compound, space group, system, functional, remark, highest phonon wavenumber at q = 0 (without LO–TO splitting) [cm⁻¹], observed
Sr2CoAuO, P4/mmm, -, PBEsol, without LO-TO splitting, 687, -
Ba4As2HBr, R-3m, -, PBEsol, without LO-TO splitting, 574, -
FeScF6, R-3, -, MACE-MPA-0 (machine-learned potential), without LO-TO splitting, 602, -
ordered CuGa0.5In1.5, P-4m2, -, HSE06, without LO-TO splitting, 186, -
MgLa3Y2, P4/mmm, -0.75% uniaxial strain along [110], PBEsol, without LO-TO splitting, 198, -
Mo2Ru4AgAl, R-3m, "-3.6% uniaxial strain along [0001], other dimensions held", PBEsol, without LO-TO splitting, 413, -
Al7P2As3Sb2, R3m, -, PBEsol, without LO-TO splitting, 436, -
Rb2PdTeSe, Imm2, -, PET-OMat-S (machine-learned potential), without LO-TO splitting, 206, -
MnNb2O6 (manganese(II) niobate), C2/m, -, PBEsol, without LO-TO splitting, 808, -
Pb3SnS4, C2/m, +1.5% biaxial strain in the (001) plane, PBEsol, without LO-TO splitting, 228, -
AgGa4AlTe8, P-42m, -, SevenNet-l3i5+D3(BJ) (machine-learned potential), without LO-TO splitting, 303, -
Ga3AlAs2P2, Pmm2, -, r2SCAN, without LO-TO splitting, 428, -
moncheite (platinum ditelluride), -, -, rVV10, without LO-TO splitting, 155, -
awaruite (Ni3Fe), -, -1% uniaxial strain along [110], HSE06, without LO-TO splitting, 308, -
SrTaIr, P4/nmm, -, PBEsol, without LO-TO splitting, 193, -
LaCu2GeSi, I4mm, -, HSE06, without LO-TO splitting, 318, -
Ag4Pd4Ge, I4/mmm, on the lattice of Cu4Ag4Ge, PBEsol, without LO-TO splitting, 221, -
α-tungsten(VI) chloride, -, at 8 GPa, PET-OMAD-S+D3(BJ) (machine-learned potential), without LO-TO splitting, 445, "WCl6 (R-3) at ambient pressure: highest zone-centre phonon = 409 cm⁻¹ (powder, 295 K, FT-Raman)"
Na2Li2SrP2, R-3m, -, WC, without LO-TO splitting, 402, -
Ru3Ni2, Cmmm, -, PET-OMat-S (machine-learned potential), without LO-TO splitting, 322, -
ordered Sn0.125Si0.375Ge0.5, R3m, -, r2SCAN, without LO-TO splitting, 404, -
Cu2ZnSiS2Te2, C2, -, r2SCAN, without LO-TO splitting, 458, -
white tin (elemental tin), -, +0.8% biaxial strain in the (100) plane, MACE-MPA-0 (machine-learned potential), without LO-TO splitting, 109, "Sn (β-Sn, I41/amd): highest zone-centre phonon = 126.6 cm⁻¹ (Γ5 mode, zero-pressure value of fit to pressure data, Raman spectroscopy)"
Cs4AuCuAs2, C2/m, at 4 GPa, PBEsol, without LO-TO splitting, 289, -